First-principles data

cadmium chloride (CdCl2) [R-3m], two-dimensional crystal, layer count 1 by DFT (LDA) → harmonic average of the effective mass of holes over crystal directions 1.009 m_0
corundum V2O3 [R-3c], (0001) surface, 4.7 Å film by RPBE → net magnetic moment μ 0.80 μ_B/atom
monoclinic wolframite scandium niobate by MACE-MPA-0 (machine-learned potential) → cell volume per atom 12.1 Å³/atom
(110)-oriented ordered Na0.5Li0.5O2 surface [P2/m], 7.6-Å-thick slab by DFT-PBEsol → surface formation energy 0.22 J/m2
MgI2, neutral Mg-on-I antisite in a sheet, 36-atom cell by DFT (LDA) (remark: doubtful: a missing or small moment may come from starting with too little spin, or none) → work function φ 3.42 eV
Ti4NbReIr2 intermetallic [R-3m] by optB88-vdW → mean density of states in a window of roughly ±0.4 eV centred on E_F 0.642 states/eV per atom
dibarium nitride (Ba2N) [R-3m], (11-20) facet, 7.9-Å-thick slab by DFT-r2SCAN → nearest-neighbor distance averaged over all atoms 2.511 Å, z_max − z_min of the slab's atomic positions 6.439 Å, minimum nearest-neighbour distance 2.500 Å
lead cadmium telluride PbCdTe2 [R-3m], Al substituting for Pb (Al_Pb), substituted fraction x = 1/7 by DFT-PBE → a-axis lattice constant 4.479 Å, lattice parameter c 21.58 Å, doped-site bond distance d_avg, averaged over the 6 nearest neighbours 2.930 Å, change in average atomic volume -1.901 %
NbRu2Al [P4/mmm], (110) surface, 4.4 Å film by DFT-PBE → nearest-neighbor distance averaged over all atoms 2.578 Å, z_max − z_min of the slab's atomic positions 2.322 Å, minimum nearest-neighbour distance 2.568 Å
barium lead arsenide Ba2PbAs2 [Cmc2_1], (100) facet, 8.9-Å-thick slab by DFT-PBEsol → nearest-neighbor distance averaged over all atoms 2.942 Å, z_max − z_min of the slab's atomic positions 7.473 Å, minimum nearest-neighbour distance 2.745 Å
ordered Ge1.5Si1.5N4 [P-6], neutral Ge antisite on the Si site (Ge_Si), 28-atom cell, chemical potentials of the pure elements by revPBE+D3(BJ) (remark: doubtful: it includes the strain energy of another functional's geometry) → E_f 2.60 eV
(001)-oriented fcc cobalt surface, 12.1-Å-thick slab by revPBE → work function φ 4.22 eV [experiment: Co (fcc, Fm-3m): work function 5 eV]
4H-zinc sulphide [P6_3mc], In substituting for Zn (In_Zn) (site 1 of 2), 6.25% In doping by DFT-HSE06 (remark: doubtful) → total magnetic moment per cell 0.499 Bohr magnetons, maximum site-projected spin moment 0.165 Bohr magnetons
(110)-oriented β-cristobalite silica surface [I-42d], 5.3-Å-thick slab by PBE+D3(BJ) → ionization potential (IP) 7.44 eV [experiment: SiO2 (amorphous): ionisation energy 9.4 eV]
sodium ytterbium sulfide NaYbS2 [R-3m], (11-20) facet, 3.9-Å-thick slab by PET-OMat-S (machine-learned potential) → surface formation energy 0.61 J/m2
ordered Ge0.125Si0.875 [R3], Bi substituting for Ge (Bi_Ge), substituted fraction x = 1/4 by DFT-PBEsol (remark: doubtful: it includes the strain energy of another functional's geometry) → ΔE_sub 1.07 eV
KMgBi intermetallic, (100)-oriented slab, ~7 Å thick, indexed on the ordered crystal's axes by PBE+rVV10L → calculated smallest direct gap 0.330 eV
hafnium tin sulfide Hf2SnS6, two-dimensional crystal by DFT-PBEsol → ionization potential (IP) 6.51 eV
lead tin telluride PbSnTe2 [P4/mmm], (110) facet, 19.4-Å-thick slab by DFT-PBE (remark: doubtful) → surface formation energy 0.01 J/m2
(11-20)-oriented AlTi2C MAX phase surface [P6_3/mmc], 7.6-Å-thick slab by DFT-PBEsol → mean density of states in a window of roughly ±0.2 eV centred on E_F 0.806 states/eV per atom
hafnium tin sulfide HfSnS4 [P-42_1m] by DFT-PBE → cell volume per atom 23.5 Å³/atom
(111)-oriented Cu3Au-type InNi3 surface, 6.5-Å-thick slab by RPBE → work function φ 4.28 eV
Ni2B [I4/mcm], neutral Ni vacancy, 24-atom cell, Ni-rich by DFT-r2SCAN (remark: doubtful: it includes the strain energy of another functional's geometry) → E_f 1.74 eV
Al2TeSe [R3m], sheet, 1 layer by DFT-HSE06 → calculated energy gap 2.24 eV
(100)-oriented ordered Mg0.5Zn0.5O surface [Pmn2_1], 4.9-Å-thick slab by PW91 → ionization potential (IP) 5.59 eV
FeCoNi [P3m1] by DFT-PBEsol → formation energy per atom 0.04 eV per atom
iron diantimonide (FeSb2) [Pnnm] by DFT-PBE → a-axis lattice constant 5.744 Å, cell parameter along the b axis 6.510 Å, lattice parameter c 3.319 Å, theoretical density 8.010 g/cc, nearest-neighbor distance averaged over all atoms 2.575 Å, minimum nearest-neighbour distance 2.575 Å [experiment: a = 5.828, b = 6.533, c = 3.196 Å (300 K, synchrotron powder diffraction, on the paper's own axes), density 8.27 g/cm³ (seinajokite, marcasite type)]
manganese antimonide (MnSb) [P6_3/mmc] by DFT-PBEsol → net magnetic moment μ 1.43 μ_B/atom [experiment: saturation moment per atom 1.75 μB]
platinum palladium silicide PtPdSi2 [Pmc2_1] by PET-OMat-S (machine-learned potential) → bulk modulus B_0 159 GPa
Zr4N4Cl3Br, neutral Br antisite on the Cl site (Br_Cl) (site 2 of 2) in a sheet, supercell size: 36 atoms by HSE03 (remark: doubtful) → ionization potential (IP) 7.13 eV
(110)-oriented rocksalt tin monoselenide surface, 6.3-Å-thick slab by PET-OMat-S (machine-learned potential) → surface formation energy 0.46 J/m2
K3AgCrSeO8 [P3m1] by HSEsol → calculated energy gap 3.78 eV